DFT results

AlN, biaxial ε∥ = -1%, (0001) plane by DFT-PBE (remark: without LO-TO splitting) -> highest optical phonon frequency at Γ 714 1/cm; vs experimental value: AlN (F-43m): highest zone-centre phonon 646 cm⁻¹ (film, infrared spectroscopic ellipsometry)
PtNiGeSi (Pm), uniaxial strain ∥ [010]: -0.75% by PET-OMat-S (machine-learned potential) -> mean atomic volume 14.2 Å³ per atom
rock-salt SnSe (Fm-3m), -0.75% uniaxial strain along [001] by DFT-PBEsol -> mean atomic volume 26.0 Å³ per atom; vs experimental value: unstrained SnSe (Fm-3m): volume 27.27 Å³/atom (diffraction)
GeSnI₄, ultrathin sheet by PBE+D3(BJ) -> calculated direct gap Eg,dir 2.351 eV
GeSc₂Se₂Te₂, ultrathin sheet by PET-OMat-S (machine-learned potential) (remark: without LO-TO splitting) -> highest optical phonon frequency at Γ 267 1/cm
MnCo (R-3m), -2% uniaxial strain along [11-20] by DFT-PBE -> calculated Eg 0.00 eV
Pd₂Si (P6₃/mmc), pressurized to 20 GPa by rSCAN -> mean atomic volume 13.0 Å³ per atom; vs experimental value: Pd2Si (P-62m) at ambient pressure: volume 13.94 Å³/atom (diffraction)
Cu₃Zn₂Al₅ (Cm), uniaxial strain ∥ [001]: +1.2% by PET-OMAD-S (machine-learned potential) -> energy relative to the unstrained structure 0.464 meV atom⁻¹, uniaxial stress (tension positive) 0.842 GPa
Ta₂NbTiN₄ (P3m1), biaxial ε∥ = -0.5%, (0001) plane by DFT-PBEsol -> lattice parameter a 2.927 angstrom, lattice parameter c 21.77 angstrom, density 11.49 g/cc, mean nearest-neighbour (NN) spacing 2.161 angstrom, shortest Ti–neighbor distance in the first coordination shell 2.128 angstrom, first-shell Ti bond distance (max.) 2.147 angstrom
YTaBr₇Cl (P1) by SevenNet-l3i5+D3(BJ) (machine-learned potential) -> mean atomic volume 32.1 Å³ per atom
In₃AlN₃As (R3m) by DFT-PBEsol (remark: doubtful) -> density of electronic states g(E) within roughly 0.2 eV on either side of the Fermi level 0.075 states/eV per atom
Ga2TeSe (R3m) by DFT (LDA) (remark: without LO-TO splitting) -> highest optical phonon frequency at Γ 301 1/cm
In₂AlN₃ (Immm) by GW (G0W0@PBE) -> calculated Eg 1.67 eV
LaBiS₃ (P3m1) by DFT-PBE -> shear modulus (VRH average) 14.42 GPa, VRH-averaged elastic modulus E 39.68 GPa, single-crystal elastic constant C11 75.55 GPa, single-crystal elastic constant C12 48.12 GPa, single-crystal elastic constant C13 44.60 GPa
half-Heusler NiMnSb by DFT-PBEsol -> lattice parameter a 5.817 angstrom, density 7.942 g/cc, mean nearest-neighbour (NN) spacing 2.519 angstrom; vs experimental value: a = 5.9 Å (C1), density 7530 kg/m³ (C1_b half-Heusler)
HgCdSe2 (P3m1), on the lattice of HgZnSe2 by PET-OMat-S (machine-learned potential) -> single-crystal elastic constant C44 8.98 GPa, Poisson's ratio (Voigt–Reuss–Hill average) 0.440, vL (polycrystal) 3.421 km s⁻¹, polycrystalline transverse sound velocity 1.119 km s⁻¹, ΘD (elastic) 126.3 K
GeS (F4̄3m) by RPBE -> calculated Eg 0.29 eV; vs experimental value: GeS (orthorhombic): band gap 1.6 eV (indirect)
MoAl₂ (I4₁/amd), pressurized to 4 GPa by DFT-PBE -> change in cell volume -2.589 %
VMnAlC (P6̄m2) by DFT-PBE -> net magnetic moment μ 0.33 μB per atom
PdSi (P213) by DFT-PBE -> formation energy per atom -0.36 eV per atom; vs experimental value: PdSi (Pnma): formation enthalpy -57.7 kJ/mol (298 K)
ScCu₂InO₄ (C2/m), biaxial ε∥ = -3%, (010) plane by LDA+U -> me* 0.50 m₀
Hg₃S₂Te (P3m1) by DFT-r2SCAN -> mean atomic volume 29.0 Å³ per atom
MgCd₂HgSe₄ (Pmm2), uniaxial strain ∥ [010]: -1.5% by DFT-PBE -> lattice parameter a 4.369 angstrom, unit-cell edge length b 8.573 angstrom, lattice parameter c 6.223 angstrom, density 5.454 g/cc, mean nearest-neighbour (NN) spacing 2.639 angstrom, shortest Hg–neighbor distance in the first coordination shell 2.704 angstrom
sinoite (Si₂N₂O), uniaxial strain ∥ [100]: +2.4% by DFT-PBEsol -> me* 0.61 m₀
PtGe₂ (Cmce) by revTPSS (remark: doubtful: it includes the strain energy of another functional's geometry) -> formation energy per atom -0.35 eV per atom
Bi₂Sb₄Se₃Te₆, ultrathin sheet, isotropic in-plane strain of +1% by DFT-PBEsol -> VBM depth below vacuum 5.23 eV
LiOsO3 (R-3c) by DFT-r2SCAN -> calculated Eg 0.00 eV
ZrMo₃Fe₃Ge₆ (Cmm2), applied [010]–[100] shear of +3.6% by PET-OMat-S (machine-learned potential) (remark: not the ground state) -> energy relative to the unstrained structure 5.292 meV atom⁻¹, shear component of the stress tensor 3.045 GPa
Al₂B₂N₂AsP (P6̄m2) by TASK -> calculated direct gap Eg,dir 0.400 eV
o-HfO₂ (Pca2₁), uniaxial strain ∥ [100]: +1% by DFT-PBEsol -> me* 1.78 m₀
Bi₂Se₃O₁₀ (C2/c), biaxial ε∥ = -3.6%, (001) plane by DFT-PBE -> mean atomic volume 15.1 Å³ per atom; vs experimental value: unstrained Bi2Se3O10 (C2/c): volume 14.59 Å³/atom (173 K, diffraction)
ScGaN₂ (P3m1) by HSEsol -> calculated direct gap Eg,dir 3.255 eV